Calculated properties

* Ca₂SbAt (space group #166), neutral He interstitial defect (Heᵢ), 28-atom cell, chemical potentials of the pure elements: GGA-PBEsol formation enthalpy 0.6 eV
* MgNiP (space group #129), Ca-for-Mg substitution (CaMg), 1/16 substitution: r²SCAN substitutional energy -0.5 eV
* tungsten (space group #223), substitutional Ag (AgW) (14-fold site), Ag doping level: 12.5%: r²SCAN DOS near EF (about ±0.4 eV) 0.635 states/eV per atom
* AlB2-type hafnium diboride (space group #191), neutral O interstitial defect (Oᵢ), in the hafnium-rich limit, using a cell of 24 atoms: LDA (remark: doubtful: it includes the strain energy of another functional's geometry) formation enthalpy 1.1 eV
* BaScCuTe3 (space group Cmcm), La substituting for Ba, 1 in 6: HSE (remark: doubtful: it includes the strain energy of another functional's geometry) substitutional energy 0.9 eV
* Ti₅Sn₄ (space group #193), neutral Sn vacancy (VSn) (9-fold site), in the titanium-rich limit, using a cell of 36 atoms: r²SCAN formation enthalpy 2.8 eV
* MnNi₃ (space group #194): HSE calculated energy gap 0.0 eV; vs lab value: MnNi3 (ordered fcc, Pm-3m): band gap 0 eV (metallic, no gap)
* aluminum antimonate (space group #12): GGA-PBEsol mean atomic volume 12 Å³/atom
* Tl₂HfSe₃ (space group #11): HSE a 8.247 angstrom, lattice constant b 3.922 angstrom, lattice parameter c 11.00 angstrom, volumetric mass density 7.757 g/cm^3, nearest-neighbor distance averaged over all atoms 2.790 angstrom, conventional-cell β 97.39 degrees
* Ti₆Ir₇Al₁₆ (space group #225), Au-for-Ir substitution (AuIr) (site 1 of 2), 1/7 substitution: r²SCAN DOS near EF (about ±0.4 eV) 0.388 states/eV per atom
* zirconium tungstate (space group #164): r2SCAN+D3(BJ) (remark: without LO-TO splitting) highest Γ-point phonon frequency 1052 cm-1; vs lab value: ZrW2O8 (P213): highest zone-centre phonon 1030 cm⁻¹ (powder, 298 K, Raman)
* Mo2O3 (space group R-3c): r²SCAN DOS near EF (about ±0.2 eV) 0.141 states/eV per atom
* CrCo₃ (space group #123), neutral Co vacancy (VCo) (next to 8 Co and 4 Cr), in the cobalt-rich limit, using a cell of 32 atoms: r²SCAN formation enthalpy 2.0 eV
* Pb₂SeTe (space group #160), Sb-for-Se substitution (SbSe), 1/7 substitution: HSE (remark: doubtful) total spin magnetic moment of the cell 0.500 Bohr magnetons, max. atomic spin moment ms 0.127 Bohr magnetons
* Ta₂Mo₃ (space group #123): r²SCAN DOS near EF (about ±0.4 eV) 0.602 states/eV per atom
* lanthanum vanadate (100) (space group #125), slab thickness = 8.6 Å: HSE calculated direct gap Eg,dir 4.503 eV
* TiPd₅Cu₂ (100) (space group #139), slab thickness = 5.9 Å: PET-MAD-S 1.6 (machine-learned potential) surface energy σ 1.9 J/m²
* Ir3PtNi4Si8 (space group Pm), neutral Ir vacancy (next to 4 Ir and 6 Si), 32-atom cell, from the pure elements: r²SCAN formation enthalpy 1.9 eV
* AgAlTe2 (space group I-42d), Sn substituting for Ag, 1 in 8: SevenNet-l3i5+D3(BJ) (machine-learned potential) substitutional energy 0.6 eV
* SrCaNF (space group #160): AM05 calculated widest DOS gap near the Fermi level EF 1.879 eV, calculated E_LUMO − E_HOMO 1.879 eV
* Fe₁₀SnPb (space group #12): MACE-MPA-0 (machine-learned potential) bulk modulus B 155 GPa
* ScAl₅N₆ (101̄0) (space group #157), slab thickness = 9.6 Å: LDA EA 3.1 eV
* La₆YSe₈ (space group #139), neutral La vacancy (VLa), 30-site supercell: GGA-PBEsol DOS near EF (about ±0.4 eV) 0.423 states/eV per atom
* Sr₃Rh₄Zn₂ (001) (space group #12), slab thickness = 8.3 Å: MS-PBEl (remark: doubtful: it includes the strain energy of another functional's geometry) surface energy σ 1.0 J/m²
* HfNbCSn (space group #164): AM05 DOS near EF (about ±0.4 eV) 0.392 states/eV per atom
* BaYB₁₂ (space group #123), O-for-B substitution (OB) (site 1 of 3), 1/24 substitution: HSE substitutional energy 0.0 eV
* La₂Pt₃PdSn₂ (space group #156), neutral Pd vacancy (VPd), 32-site supercell: r²SCAN mean outward displacement of first-shell atoms from the defect site -0.017 angstrom, maximum displacement of a host atom from its unrelaxed position 0.156 angstrom
* Ti₂Pd₂Au₂InAl (space group #115): r²SCAN DOS near EF (about ±0.4 eV) 0.550 states/eV per atom
* L12 Pt₃Ag: r²SCAN ΔHf 0.0 eV/atom
* Hf₅Fe₄Cu (110) (space group #123), slab thickness = 8.7 Å: PET-OMat-S (machine-learned potential) surface energy σ 1.9 J/m²
* Rb₂AgNbS₄ (010) (space group #70), slab thickness = 16.9 Å: r²SCAN calculated direct gap Eg,dir 1.824 eV
* PdZrMoSe₆ (space group #8), freestanding sheet, 1 ML: r2SCAN+D3(BJ) cleavage energy 0.5 J/m²